CuPt-ordered InAs0.5Sb0.5 (11-20), 8.9 Å slab by GGA-PBEsol => calculated energy band gap 0.7 eV [lab value: InAs0.5Sb0.5 (alloy, zinc blende, F-43m): band gap = 0.11 eV (film, 5 K, magneto-infrared transmission)]
NbW2CN2 (space group P-6m2) by PET-MAD-S 1.6 (machine-learned potential) => ΔH_f -0.6 eV atom⁻¹
wurtzite CuCl (11-20) (space group P63mc), 7.7 Å slab by HSE06 hybrid DFT => calculated smallest direct gap 3.116 eV [lab value: bulk CuCl (F-43m): band gap = 3.3 eV (at the zone centre)]
CuTiGe (100) (space group Cmcm), 5.6 Å slab by GGA-PBE => mean nearest-neighbor separation 2.518 Å, z_max − z_min of the slab's atomic positions 4.082 Å, shortest interatomic distance 2.446 Å
Mg3F2Br4 (100) (space group I4/mmm), 3.9 Å slab by GGA-PBEsol => ionization potential 6.8 eV
SnPtS2Se2 (space group Pm), Bi substituting for Se (next to 1 Pt and 2 Sn), substitution level 1/8 by PET-MAD-S 1.6 (machine-learned potential) (remark: doubtful: it includes the strain energy of another functional's geometry) => ΔE_sub 1.3 eV
ordered Sn0.25Si0.25Ge0.5SSe (space group Pm), neutral vacant S site (next to 2 Ge and 1 Sn), periodic cell with 24 atoms by r²SCAN+D3(BJ) (remark: doubtful) => electronic DOS in a window of about ±0.4 eV centered on the Fermi energy 0.105 states/eV per atom
ordered Cd0.5Hg0.5S (space group R3m) by PET-OMat-S (machine-learned potential) => mean atomic volume 27 Å³ per atom
FeCu3 (space group P4/mmm) by GGA-PBE => elastic constant C12 73.30 GPa, elastic constant C13 117.7 GPa, elastic constant C33 191.0 GPa, elastic constant C44 83.98 GPa, maximum spin magnetic moment on a single atom 2.612 μB, isotropic Poisson ratio (VRH) 0.332
galena (PbS) (space group Fm-3m), neutral Pb vacancy, 32-atom cell by GGA-PBEsol => average displacement of first-nearest-neighbor atoms away from the defect site 0.054 Å, largest displacement magnitude among host-lattice atoms 0.074 Å
bcc Li (110), 7.3 Å slab by r2SCAN meta-GGA => E_vac − E_F 3.3 eV [lab value: Li (Im-3m): work function = 2.93 eV]
LaY3Al4O12 (space group Im-3m) by MACE-MPA-0+D3(BJ) (machine-learned potential) => mean atomic volume 10 Å³ per atom